Calculated properties

Crystal & Space group & Case & Method & Remark & Result & observed \\
\hline
AlBN2 & P-4m2 & +2% biaxial strain in the (110) plane & PBE & - & volume per atom 8.4 Å3/atom & - \\
ordered Sn₁.₅Si₃.₅C & P3m1, No. 156 & - & PBE & - & DOS near EF (about ±0.4 eV) 0.214 states/eV per atom & - \\
ordered HgGa₀.₅Al₀.₅S₂ & I4̄, No. 82 & - & PBE & - & volume per atom 25.0 Å3/atom & - \\
CuAl2-type Zr₂Rh & - & -0.75% (001) biaxial strain & r2SCAN & - & DOS near EF (about ±0.2 eV) 1.230 states/eV per atom; total energy per atom referenced to zero strain 1.595 meV atom⁻¹; mean in-plane stress σ∥ (positive = tensile) -1.838 GPa & - \\
WMo₂ & Fmmm, No. 69 & +0.75% (001) biaxial strain & SevenNet-l3i5 (machine-learned potential) & - & total energy per atom referenced to zero strain 1.377 meV atom⁻¹; mean in-plane stress σ∥ (positive = tensile) 1.804 GPa & - \\
CdZnSn2O6 & R3 & -1.5% uniaxial strain along [11-20], other dimensions held & PBEsol & - & total energy per atom referenced to zero strain 2.960 meV atom⁻¹; uniaxial stress (+ tensile, − compressive) -4.292 GPa & - \\
ScBiAlInO6 & R3 & - & SevenNet-0 (machine-learned potential) & - & lowest Γ-point phonon frequency excluding acoustic modes (imaginary reported as negative) 76.97 cm^-1 & - \\
Pt & - & - & r2SCAN & - & bulk modulus 272 GPa & bulk modulus = 278.3 GPa (300 K) \\
ordered W₀.₂₅Mo₀.₇₅ & C2/m, No. 12 & atomic ordering with Immm symmetry & TPSS & - & DOS near EF (about ±0.4 eV) 0.596 states/eV per atom & - \\
ScGe₂TaO₆ & Fm3̄m, No. 225 & - & PBE & - & electron effective mass m* 0.29 m₀ & - \\
ordered Hf₀.₅Zr₀.₅NbO₄ & Pmm2, No. 25 & -0.5% (001) biaxial strain & PBEsol & - & maximum first-shell Nb–neighbour separation r_max 2.383 Å; strain component in the direction normal to (001) 0.307 % & - \\
ordered MoSSe₀.₇₅Te₀.₂₅ & P3m1, No. 156 & +2.25% (0001) biaxial strain & GFN1-xTB (tight binding) & doubtful: it relaxed to a cell whose proportions differ from the given one's by over 8% & volume per atom 19.6 Å3/atom & - \\
Hf4ZrN5 & R-3m & +1% biaxial strain in the (010) plane & PBE & - & DOS near EF (about ±0.2 eV) 0.312 states/eV per atom & - \\
NaAgClBr & R3m, No. 160 & +3% (0001) biaxial strain & PBE & - & lattice parameter a 4.267 Å; c lattice constant 19.02 Å; ρ 4.089 g/cm³; average nearest-neighbor distance 2.861 Å; shortest Br–neighbor distance in the first coordination shell 2.872 Å; maximum first-shell Br–neighbour separation r_max 3.078 Å & - \\
TiPdSi2 & Pmc21 & +2% biaxial strain in the (010) plane & PBE & - & maximum first-shell Si–neighbour separation r_max 2.928 Å; strain component in the direction normal to (010) -2.570 % & - \\
ordered Ta₀.₂Nb₀.₈P & P6̄m2, No. 187 & - & PBE & doubtful: it includes the strain energy of another functional's geometry & heat of formation -1.03 eV/atom & - \\
rhombohedral BaTiO₃ & - & - & AM05 & - & heat of formation -3.26 eV/atom & BaTiO3 (P4mm): formation enthalpy = -1647 kJ/mol (298 K) \\
SnSrTi₂O₆ & Amm2, No. 38 & - & PBEsol & - & volume per atom 12.1 Å3/atom & - \\
LiTaO3 & R-3c & -1.5% uniaxial strain along [1-100] & SevenNet-l3i5 (machine-learned potential) & - & lowest Γ-point phonon frequency excluding acoustic modes (imaginary reported as negative) -156.0 cm^-1 & - \\
CsCdF₂I & Pmmm, No. 47 & +0.5% (001) biaxial strain & PBE & - & electron effective mass m* 0.37 m₀ & - \\
2D layered Cs₃Sb₂I₉ & - & - & PBE+D4 & - & heat of formation -1.24 eV/atom & - \\
K₃Cl₂I & P6̄m2, No. 187 & - & PBE & - & volume per atom 36.9 Å3/atom & - \\
Lu₂CoIn₃ & P6₃/mmc, No. 194 & under uniaxial strain of -1.2% in the [0001] direction & PBEsol & - & total magnetic moment per atom 0.01 μ_B/atom & - \\
ordered W₀.₅Mo₀.₅ & Cmme, No. 67 & +1% (100) biaxial strain & EAM (force field) & - & total energy per atom referenced to zero strain 5.207 meV atom⁻¹; mean in-plane stress σ∥ (positive = tensile) 5.242 GPa & - \\
PtNi₃Ga₄ & R3, No. 146 & +1% (0001) biaxial strain & PBEsol & - & DOS near EF (about ±0.2 eV) 0.333 states/eV per atom & - \\
cubic SrVO₃ & - & - & PBEsol & - & calculated energy gap 0.00 eV & - \\
ordered Mg₀.₅Cd₀.₂₅Zn₀.₂₅O & P3m1, No. 156 & -1% (112̄0) biaxial strain & PET-OMat-S (machine-learned potential) & - & volume per atom 13.3 Å3/atom & - \\
pyrochlore La₂Ti₂O₇ & - & - & HSE06 & - & calculated energy gap 4.32 eV & La2Ti2O7 (monoclinic perovskite, P21): band gap = 3.8 eV \\
Ru2CoNiPt4 & R-3m & - & WC & doubtful: it includes the strain energy of another functional's geometry & heat of formation 0.29 eV/atom & - \\
face-centered cubic Ru & - & - & PBE & - & volume per atom 13.9 Å3/atom & Ru (P63/mmc): volume = 13.55 Å³/atom (diffraction) \\
FeS & Pnma, No. 62 & - & PBE & - & DOS near EF (about ±0.2 eV) 0.709 states/eV per atom; relative energy vs. the P63/mmc polymorph -38.04 meV atom⁻¹ & - \\
CdMnTiO₄ & Imma, No. 74 & - & PBE+U & - & total magnetic moment per atom 0.00 μ_B/atom & - \\